DFT results

Ir$_{2}$NiAg$_{2}$ (R$\bar{3}$m, No. 166) was studied in PBEsol, where its magnetic moment equals 0.04 μB/atom.
Within LDA, FeRhPt$_{4}$ (Amm2, No. 38) is found to have a magnetic moment of 0.74 μB/atom.
Co$_{2}$PdPtNi$_{8}$ (C2/m, No. 12) was studied in r²SCAN, where its magnetic moment equals 0.90 μB/atom.
Ti$_{2}$PdAg (Fm$\bar{3}$m, No. 225) was studied in BEEF-vdW, where its magnetic moment equals 0.52 μB/atom.
Ti$_{4}$S$_{3}$O$_{3}$ (C2, No. 5) was studied in LDA, where its magnetic moment equals 0.02 μB/atom.
Within HSE06, CsOsF6 (R-3) (-1.5% uniaxial strain along [1-100]) is found to have a magnetic moment of 0.38 μB/atom.
Within PBEsol, NiCu$_{2}$Pt (P4/mmm, No. 123) (fixed NiCu$_{2}$In cell) is found to have a magnetic moment of 0.06 μB/atom.
Within r²SCAN, ScMnAsO (P4/nmm, No. 129) is found to have a magnetic moment of 0.94 μB/atom.
Within PBEsol+SOC, FeRh$_{3}$Al$_{2}$ (P4/mmm, No. 123) ([100] axis strained uniaxially by -1.5%) is found to have a magnetic moment of 0.68 μB/atom.
Within r²SCAN, corundum vanadium sesquioxide (R$\bar{3}$c, No. 167) (+2% biaxial strain in (11$\bar{2}$0), no Poisson relaxation) is found to have a magnetic moment of 0.80 μB/atom.
Within PBE0, Ba$_{2}$CrSbO$_{6}$ (Fm$\bar{3}$m, No. 225) ((111)-plane biaxial strain: +0.75%) is found to have a magnetic moment of 0.30 μB/atom.
cubic MnZrF6 (Fm-3m) (-1% biaxial strain in the (001) plane) was studied in HSE06, where its magnetic moment equals 0.62 μB/atom.
V$_{2}$CN (P3m1, No. 156) (fixed Ta$_{2}$CN cell) was studied in AM05, where its magnetic moment equals 0.40 μB/atom.
Experimentally, FeGe (cubic B20, P213) has a saturation moment per atom of 0.5 μB. Within HSE06, hexagonal iron germanide (P6/mmm, No. 191) is found to have a magnetic moment of 1.35 μB/atom.
Within HSE06, Co4Al3Sn (P4/mmm) (on the lattice of Co4Al3Ge) is found to have a magnetic moment of 0.29 μB/atom.
TiCo3B (Pm-3m) (on the lattice of ZrCo3B) was studied in LDA, where its magnetic moment equals 0.00 μB/atom.
Within PBEsol, VCu$_{3}$ (Pm$\bar{3}$m, No. 221) is found to have a magnetic moment of 0.74 μB/atom.
Sr3Fe2O5 (Immm) (at 6 GPa) was studied in vdW-DF-C09, where its magnetic moment equals 0.58 μB/atom.
Within PBEsol, Zn$_{3}$CoN (P4/mmm, No. 123) ([001] axis strained uniaxially by +2%) is found to have a magnetic moment of 0.13 μB/atom.
RuPdNi$_{2}$ (P4/mmm, No. 123) (fixed MnPdNi$_{2}$ cell) was studied in r²SCAN, where its magnetic moment equals 1.06 μB/atom.
Within HSE06, NiO (Cmcm) is found to have a magnetic moment of 0.00 μB/atom.
Measurements on Fe0.5Ni0.5 (alloy, Fm-3m) find a saturation moment per atom of 1.65 μB (magnetisation). Within PBEsol, L10 NiFe is found to have a magnetic moment of 1.60 μB/atom.
Within r²SCAN, ZnNi$_{2}$V$_{2}$O$_{8}$ (Cmce, No. 64) is found to have a magnetic moment of 0.31 μB/atom.
When Fe3Ge (Pm-3m) is measured, the saturation moment per atom is 1.65 μB (cubic). L12 Fe$_{3}$Ge was studied in HSE06, where its magnetic moment equals 2.13 μB/atom.
As measured, unstrained FeCo2Ga (Fm-3m) has a saturation moment per atom of 1.292 μB. Within rSCAN, FeCo2Ga (Fm-3m) (+1.5% uniaxial strain along [111]) is found to have a magnetic moment of 1.29 μB/atom.
In2MnZnF6 (Fm-3m) (+2% biaxial strain in the (110) plane) was studied in r²SCAN+rVV10, where its magnetic moment equals 0.50 μB/atom.
titanium phosphide (P$\bar{6}$m2, No. 187) was studied in r²SCAN, where its magnetic moment equals 0.43 μB/atom.
CaAuMnSi$_{2}$ (I$\bar{4}$m2, No. 119) was studied in optB88-vdW, where its magnetic moment equals 0.65 μB/atom.
Within r²SCAN, NiSnF$_{6}$ (R$\bar{3}$, No. 148) ([0001] axis strained uniaxially by -2%) is found to have a magnetic moment of 0.25 μB/atom.
Within HSE12s, BaSrFe$_{2}$S$_{6}$ (Fm$\bar{3}$m, No. 225) is found to have a magnetic moment of 1.02 μB/atom.
Experimentally, LaMn2Ge2 (I4/mmm) has a saturation moment per atom of 0.62 μB (single crystal, 0 K, magnetization). Within MS-PBEl, LaMn$_{2}$Ge$_{2}$ (Fmmm, No. 69) is found to have a magnetic moment of 1.55 μB/atom.
ReFePt (P3m1, No. 156) was studied in r²SCAN+SOC (remark: not the ground state), where its magnetic moment equals 0.79 μB/atom.